HSE06@PBE predicts that a (001)-oriented surface of Ruddlesden-Popper barium orthostannate (I4/mmm, tetragonal) (13.3 Å thick) has an EA of 1.07 eV. PW91 predicts that a sheet of GeSb2Te4 has an EA of 4.21 eV. HSE06+D3(BJ) gives a (001)-oriented surface of lutetium mononitride (LuN) (Fm-3m, cubic) (11.9 Å thick) an EA of 2.80 eV. r2SCAN+rVV10 gives an atomically thin sheet of boron nitride (BN) (P-6m2, hexagonal) (layer number N = 1) an EA of 0.87 eV. In the lab, BN (cubic, F-43m) shows an electron affinity of -0.3 eV. PBEsol gives the (11-20) surface of BeZn2SSe2 (P3m1) (9.5 Å film) an EA of 3.53 eV. PBE+D3(BJ) predicts that an atomically thin sheet of WMoS2Se2 (Cm, monoclinic) (layer number N = 1) has an EA of 3.90 eV. PBE predicts that a (0001)-oriented surface of ilmenite magnesium metastannate (4.8 Å thick) has an EA of 2.59 eV. PBE predicts that a (001)-oriented surface of SrCaGe (Pnma, orthorhombic) (18.4 Å thick) has an EA of 2.38 eV. HSE06 gives a sheet of HfSnS2Se2 (Pm) (1 layer) (remark: doubtful) an EA of 6.06 eV. PBE gives a sheet of Si3H (with F for the outermost H) an EA of 5.75 eV. PBEsol gives a (110)-oriented surface of zinc(II) selenide (ZnSe) (10.0 Å thick) an EA of 3.87 eV. Experimentally, it has an electron affinity of 4.12 eV ((110) face, photoemission ionisation energy minus band gap). RPBE gives a (10-10)-oriented film of boron phosphide (BP) (ca. 8 Å thick) an EA of 4.33 eV. RPBE predicts that the (010) surface of Sc2TiSiO7 (Cm) (8.8 Å film) has an EA of 2.28 eV. PBEsol predicts that a (001)-oriented surface of orthorhombic strontium hydride (7.2 Å thick) has an EA of 1.39 eV. PBE0@PBE gives an atomically thin sheet of ordered SnS0.5Se1.5 (P21/m, monoclinic) (number of layers: 2) an EA of 4.69 eV. LDA gives the (110) surface of cubic KBH4 (F-43m) (9.4 Å film) an EA of 1.27 eV. WC gives a (11-20)-oriented surface of Li2TaNbO6 (R-3, rhombohedral) (7.8 Å thick) an EA of 4.27 eV. PBE predicts that a (11-20)-oriented surface of lanthanum lutetium oxide (LaLuO3) (P3m1, trigonal) (7.5 Å thick) has an EA of 1.38 eV. HSE06 gives a (11-20)-oriented surface of SnGeSeTe (R3m, rhombohedral) (4.2 Å thick) an EA of 3.67 eV. HSE03 predicts that a (010)-oriented surface of ZnSnPAs (Cc, monoclinic) (8.2 Å thick) has an EA of 4.27 eV. PBE predicts that the (100) surface of ZrO2 (Pca21) (10.6 Å film) has an EA of 3.33 eV. In experiments on ZrO2 (phase not stated), the electron affinity is 2.5 eV. PBEsol predicts that a (100)-oriented surface of ScAlPAs (Pmn21, orthorhombic) (8.2 Å thick) (remark: doubtful: the cells may differ in a second way, such as a distortion that only some of them made, so their differences needn't come from the stated change) has an EA of 3.98 eV. PBE gives a (010)-oriented surface of ordered ZnS0.5Se0.5 (Pmc21, orthorhombic) (13.7 Å thick) an EA of 4.03 eV. PBEsol predicts that an atomically thin sheet of WMoS3Te (remark: doubtful) has an EA of 4.33 eV. PBEsol predicts that a (100)-oriented surface of Ge5Si (Imm2, orthorhombic) (H-terminated 6.0 Å slab) has an EA of 3.28 eV. PBE gives a substitutional S impurity at the Te site (next to 2 Hf and 1 Te) in a sheet of hafnium pentatelluride (HfTe5) (with 3.33% sulfur) (remark: doubtful: the k-points may have missed a band edge, or a crossing of bands) an EA of 4.34 eV. PBE predicts that a (010)-oriented surface of Si2P2S (Cmc21, orthorhombic) (12.5 Å thick) has an EA of 4.25 eV. PBE predicts that a (110)-oriented film of mercuric telluride (HgTe) (t ≈ 12 Å, outermost Te atoms replaced with Se) has an EA of 4.73 eV. PBEsol gives a (100)-oriented film of ordered Sn0.5Ge0.5O2 (film thickness ca. 10 Å, Miller indices {110} referred to the underlying tetragonal lattice) an EA of 7.12 eV. BLYP gives a (11-20)-oriented surface of Pb3S2Se (P-3m1, trigonal) (4.2 Å thick) an EA of 2.89 eV. PBE gives a (100)-oriented surface of Cd3Hg2SeTe4 (I-4m2, tetragonal) (7.0 Å thick) an EA of 4.15 eV. MS2 gives an atomically thin sheet of Ge4H (Br-terminated in place of the outermost H) an EA of 5.31 eV.